Computed values

Within r2SCAN+rVV10, C5H9CdClN2S3 (space group P-1, #2) is found to have a V/N of 13.1 Å3/atom. Experimentally, it has a volume of 13.96 Å³/atom (293 K, diffraction).
Within r2SCAN+rVV10, C32H20Cu2Mo4N4O17 (space group P-1) is found to have an energy separation to the next valence band of the same spin of 0.01 eV and a separation of the valence-band edges of the two spin channels of 0.10 eV.
SrMg2WN4 (space group Pmn2_1, #31) was studied in DFT-r2SCAN, where its B0 equals 106 GPa.
Within DFT-HSE06, Sr3Ga2(SeO3)6 (space group R-3c, #167) is found to have a computed lowest direct bandgap of 5.44 eV and a computed band gap including spin-orbit coupling of 5.36 eV.
V6BP2 (space group P-62m) was studied in DFT-r2SCAN, where its vanadium 3d density of states at the Fermi energy per eV per vanadium atom equals 0.79, its boron 2p density of states at the Fermi energy per eV per boron atom equals 0.064 and its phosphorus 3p density of states at the Fermi energy per eV per phosphorus atom equals 0.079.
Y3ScMg4 (space group P4/mmm) was studied in DFT-r2SCAN, where its resistivity × MFP, worst axis equals 17.5 ×10⁻¹⁶ Ω m² and its degree of transport spin polarisation equals 16 %.
Within r2SCAN shifted to the HSE06 gap, MnV2S4 (space group C2/m, #12) is found to have a refractive index (589 nm, 53° from c) of 3.34, a refractive index nb at 589 nm of 3.63 and a refractive index at 589 nm in a direction 28° from the a axis of 3.85.
CoRhSb2 (space group P-3m1, #164) was studied in DFT-r2SCAN, where its interband ε2 at 3 eV equals 10 and its interband ε2 at 5 eV equals 11.